Calculations on Cd3ZnSe3Te (space group Cm) (+1.5% strain applied along the [100] axis) with MGGAC yield a theoretical band gap of 1.59 eV.

Calculations on Cd2Zn5O7 (space group R3m) (in the unit cell of Mg2Zn5O7) with r²SCAN yield a theoretical band gap of 0.19 eV.

With HSE, we obtain for Ti6AgSb2 (space group P-62m) a theoretical band gap of 0.00 eV.

Calculations on CdCl3 (space group C2) with GW (G0W0 from HSE06) yield a theoretical band gap of 6.22 eV.

Calculations on SrLi (space group P4/mmm) with SCAN yield a theoretical band gap of 0.00 eV.

With GGA-PBEsol, we obtain for strontium tin oxide (SrSnO3) (space group C2/m) a theoretical band gap of 2.16 eV. Experimentally, SrSnO3 (orthorhombic perovskite, Pnma) has a band gap of 4.27 eV (indirect).

With GLLB-SC, we obtain for MgZn2O3 (space group P3m1) a theoretical band gap of 3.17 eV. Experiment gives MgZn2O3 (alloy, P63mc) a band gap of 3.99 eV (film, optical transmission).

With HSE, we obtain for Ba2CaH6 (space group Fm-3m) a theoretical band gap of 3.22 eV.

With HSE12s, we obtain for BaLaRu2Ge2 (space group P4mm) a theoretical band gap of 0.00 eV.

Calculations on AlSiO3 (space group P-31m) with HSE yield a theoretical band gap of 6.83 eV.

Calculations on lutetium orthoaluminate (LuAlO3) (space group P2_1/m) with HSE yield a theoretical band gap of 5.88 eV.

With optB88-vdW, we obtain for VMoIr6 (space group Fm-3m) a theoretical band gap of 0.00 eV.

With evGW0@r2SCAN, we obtain for GaAl2P2Sb (space group Imm2) (in the unit cell of GaAl2P2As) a theoretical band gap of 1.62 eV.

With HSE, we obtain for LuBr2I (space group Cmcm) a theoretical band gap of 3.49 eV.

With HSE, we obtain for CsAcSSe (space group R3m) a theoretical band gap of 3.56 eV.

Calculations on Zn3Ga3Te2SeI3 (space group P31m) with optB88-vdW yield a theoretical band gap of 0.71 eV.

Calculations on zirconium mononitride (ZrN) (space group P-62m) ((0001) in-plane biaxial strain of +2.4%) with HSE yield a theoretical band gap of 0.00 eV. In experiments on unstrained ZrN (phase not stated), the band gap is 0 eV (metallic, no gap).

Calculations on Zr5C (space group R-3m) with GGA-PBEsol yield a theoretical band gap of 0.00 eV.

With SCAN+rVV10, we obtain for ordered InAs0.8P0.2 (space group Imm2) (remark: doubtful: the gap is so narrow that the bands may be crossed or inverted) a theoretical band gap of 0.11 eV.

With PBEsol+D3(BJ), we obtain for CsBC (space group P-6m2) a theoretical band gap of 0.00 eV.

With HSE, we obtain for RuO2 (space group P42/mnm) a theoretical band gap of 0.00 eV. In the lab, RuO2 (P42/mnm) shows a band gap of 0 eV (rutile, metallic, no gap).

With MS1, we obtain for stannite-type Cu2ZnSiTe4 (P = 3 GPa) a theoretical band gap of 0.52 eV. As measured, Cu2ZnSiTe4 (stannite, I-42m) at ambient pressure has a band gap of 1.47 eV (300 K, direct).

Calculations on rock salt strontia with AM05 yield a theoretical band gap of 3.27 eV. In the lab, it shows a band gap of 6.0 eV (NaCl type, approximate).

Calculations on LiLu2RuO6 (space group P2_1/c) (-0.8% strain applied along the [010] axis) with HSE yield a theoretical band gap of 2.22 eV.

Calculations on yttrium monoaluminate (YAlO3) (space group R-3c) ((0001) in-plane biaxial strain of +2.4%) with B3PW91 yield a theoretical band gap of 6.74 eV.

Calculations on YAgSe2 (space group C2/m) with HSE yield a theoretical band gap of 2.64 eV.

With HSEsol+SOC, we obtain for BSi2Bi (space group I-42d) a theoretical band gap of 0.00 eV.

With HISS, we obtain for VBiO5 (space group C2/c) a theoretical band gap of 3.18 eV.

Calculations on ZrTi2GeO8 (space group Cmmm) with HSE yield a theoretical band gap of 3.58 eV.

Calculations on KLiZnTe2 (space group I-4m2) with GGA-PBEsol yield a theoretical band gap of 1.52 eV.

With CAM-B3LYP, we obtain for HfPb2GeO8 (space group Pmmm) a theoretical band gap of 4.35 eV.

Calculations on ordered AlAs0.75Sb0.25 (space group Pmm2) (P = 6 GPa) with DSH yield a theoretical band gap of 1.38 eV.